Computed values

AsCa$_2$ClMg$_2$S$_2$ (Imm2), on the lattice of Ca2Mg2AsSe2Cl by HSE03 → computed minimum direct band gap 2.347 eV
Sc3InN4 (I4/mmm), +1% uniaxial strain along [001] by PBEsol → mean atomic volume 11.6 Å^3/atom
CaGeO3 (R-3) by PBEsol → mean atomic volume 11.6 Å^3/atom [lab value: CaGeO3 (Pnma): volume = 10.32 Å³/atom (diffraction)]
CaTe (P6$_3$/mmc), at 1.5 GPa by PBEsol (remark: without LO-TO splitting) → highest optical phonon frequency at Γ 260 cm^-1
CdMg$_2$O$_4$Zn (R3m), +3% uniaxial strain along [0001] by r2SCAN-L → strain-induced change in total energy 7.401 meV per atom, uniaxial stress (+ tensile, − compressive) 8.014 GPa
AsPdS$_4$V$_2$ (P$\bar{3}$m1) by PET-MAD-S 1.6 (machine-learned potential) → bulk modulus B 100 GPa
antiperovskite Co$_3$InN by SOGGA → mean atomic volume 10.8 Å^3/atom
LiLa2NbO6 (P21/c), -0.5% biaxial strain in the (001) plane by r2SCAN → a 5.592 angstrom, cell length b 5.748 angstrom, cell length c 9.723 angstrom, density 6.129 g/cc, average nearest-neighbor distance ⟨d$_{NN}$⟩ 2.083 angstrom, shortest center-to-vertex distance in the Nb coordination polyhedron 1.981 angstrom [lab value: LiLa2NbO6 (P21/c): a = 5.603, b = 5.763 Å (3.5 K, neutron powder diffraction, on the paper's own axes)]
Al$_3$Hf$_2$MnTi (P6mm) by optB86b-vdW → mean atomic volume 16.6 Å^3/atom
Ge$_2$LuTa$_2$ (I4/mmm) by PBEsol (remark: without LO-TO splitting) → highest optical phonon frequency at Γ 305 cm^-1
delta′-NTi$_2$, +2% biaxial strain in the (001) plane, other dimensions held by PET-OMat-S (machine-learned potential) → strain-induced change in total energy 14.78 meV per atom, ⟨σ$_∥$⟩ (tension positive) 8.581 GPa
InTa$_3$ (P4/mmm), +2.4% uniaxial strain along [001], other dimensions held by HSE12s → computed bandgap energy 0.00 eV